formula; space group; case; measured; method; V/N [Å^3/atom]
Sn3S2Se4; P3m1, #156; -; -; rVV10; 26
Y4C2SbP; P-6m2, #187; -; -; PET-OMat-S (machine-learned potential); 21
AgCuGa2O4; P-6m2; at 4.5 GPa; -; r2SCAN-L; 11
Ta2WNb; F-43m, #216; -; -; PET-OMAD-S (machine-learned potential); 17
AgAl3Bi2Te2; P-4m2; -; -; PBEsol; 31
TiPdNiAl; F-43m, #216; -; -; r2SCAN+rVV10; 14
Bi2Si2O7; C2/m, #12; at 6 GPa; -; PBEsol; 13
Ga3BNAs3; Cm; -; -; PBEsol; 17
PdNiAgIn2; P3m1, #156; at 12 GPa; -; HSE06; 17
In4GaP3As2; R3m, #160; -1.5% uniaxial strain along [11-20]; -; r2SCAN; 26
ZrNb2N; P4/nmm, #129; -; -; PET-OMat-S (machine-learned potential); 16
CdHgZn2S4; R3m, #160; -; -; HSE06; 23
Ga5AlN2P4; P3m1, #156; -; -; SG4; 17
Mg3ZnSe2Te2; R3m, #160; -; -; TM; 28
zircon-type ScVO4; -; at 6 GPa; ScVO4 (I41/amd) at ambient pressure: volume = 11.79 Å³/atom (296 K, diffraction); PBEsol; 11
Ba3Au2Zn2As4; P-3m1; +3% uniaxial strain along [1-100]; -; M06-SX; 27
Cu2CdPbS2Se2; Fmm2, #42; -; -; r2SCAN; 24
LiAlGe; F-43m; -; volume = 17.81 Å³/atom (293 K, diffraction); LDA; 17
VTaCSe2; P3m1, #156; -; -; BEEF-vdW; 17
Sn7Ge3Si2; P3m1; -; -; r2SCAN; 29
fluorite-type SrCl2; Fm-3m; -; volume = 28.30 Å³/atom (diffraction); r2SCAN; 29
HfMo2Se5Te; Cm, #8; -; -; r2SCAN+rVV10; 23
NbAu2; I4/mmm, #139; -; NbAu2 (P6/mmm): volume = 16.89 Å³/atom (diffraction); LDA; 17
Ge-III; -; +1.5% biaxial strain in the (001) plane; unstrained Ge (P43212): volume = 20.45 Å³/atom (diffraction); r2SCAN; 21